DFT results

Crystal  Space group  Method  Remark  Volume per atom [A^3/atom]  experiment
MgTeO4  F-43m, No. 216  MS1  -  26.7  -
CdZnPbGeAs4  I-4, No. 82  DFT-PBEsol  -  25.8  -
ZrNb2MoS8  Pmm2, No. 25  HSE06+D3(BJ)  -  18.6  -
Rb2Ni3S4  Fmmm, No. 69  DFT-PBEsol  -  21.6  -
In2VO5  Cmcm, No. 63  DFT-r2SCAN  -  13.1  In2VO5 (Pnma): volume = 11.62 Å³/atom (diffraction)
YLu2Ni3In3  Amm2, No. 38  DFT-r2SCAN  -  19.4  -
RbLiSnBr3Cl3  P1, No. 1  DFT-HSE06  -  33.2  -
BaSr3CaZn  I4/mmm  DFT-PBEsol  -  42.7  -
Ru4CoNi3Al8  I4/mmm  PET-OMat-S (machine-learned potential)  -  12.8  -
TaPt8  I4/mmm, No. 139  EAM (force field)  -  15.4  -
Ag2Sn3SiAs6  P1, No. 1  DFT-PBEsol  -  25.9  -
Pd4Cu3In2  C2/m, No. 12  HSEsol  -  14.6  -
LiSrAs  Pnma, No. 62  DFT-PBEsol  -  22.5  volume = 23.13 Å³/atom (295 K, diffraction)
Mg2ZrTiO6  R3  SevenNet-0+D3(BJ) (machine-learned potential)  -  11.0  -
Tl2CrFI3  Immm  DFT-r2SCAN  -  31.8  -
barium boride (BaB6)  Pm-3m, No. 221  DFT-PBEsol  -  10.9  volume = 11.11 Å³/atom (diffraction)
Lu2Sc4Al2N  I4/mmm, No. 139  r2SCAN+SOC  -  20.2  -
Co2Ag3Al2  P-1, No. 2  EAM (force field)  doubtful: it relaxed to a cell whose proportions differ from the given one's by over 8%  15.2  -
Ti2MoCu  P4/mmm  PET-MAD-S 1.6 (machine-learned potential)  -  15.0  -
HfSeTe  P-3m1, No. 164  rev-vdW-DF2  -  27.5  -
Ta5W4Cu  P4/mmm, No. 123  DFT-PBEsol  -  16.2  -
Cs2PbCd2Se4  C2/m  DFT-PBEsol  -  32.0  -
Pt5Ni  P-62m  DFT-PBEsol  -  14.5  -
V4Co5  I4/mmm, No. 139  SevenNet-0 (machine-learned potential)  -  11.4  -